Calculated properties

Formula, Symmetry, System, experiment, Theory, Remark, Cell volume per atom [Å³ per atom]
tungsten(IV) selenide, #164, P = 8 GPa, WSe2 (P63/mmc) at ambient pressure: volume = 20.26 Å³/atom (diffraction), r2SCAN+rVV10, -, 19
Ga3As2Se, #164, -, -, GGA-PBEsol, -, 19
Cs2ZnSi, #63, -1% (001) biaxial strain, -, PET-MAD-S 1.6 (machine-learned potential), -, 37
SnGe3STeSe2, #6, "Pm ordering, 46% unlike pairs", -, GGA-PBEsol, -, 23
AgCo7, P-6m2, -, -, GGA-PBEsol, -, 11
Fe5Ga, #12, nonmagnetic calculation, -, r²SCAN, -, 11
Na2Ni3O4, #71, -, -, r²SCAN, -, 10
Sc2GeTe4, #119, -, -, PET-OMAD-S (machine-learned potential), -, 28
Rh6Pt, #12, -, -, PET-OMat-S (machine-learned potential), -, 14
Hf4ZrS9Te, P3m1, +1% biaxial strain in the (0001) plane, -, rev-vdW-DF2, -, 23
Sr2RhFeGe2, #115, -, -, GAM, -, 25
Co5Al7, Amm2, -, -, EAM (force field), -, 14
Au4SnGeSb2, #65, -, -, GGA-PBEsol, -, 22
Ga3Al4As4Sb3, #160, -, -, GGA-PBEsol, -, 25
Hf4TiN4, #87, -, -, BEEF-vdW, -, 13
NpAu2Ge2, #139, -, -, GGA-PBEsol, not the ground state, 19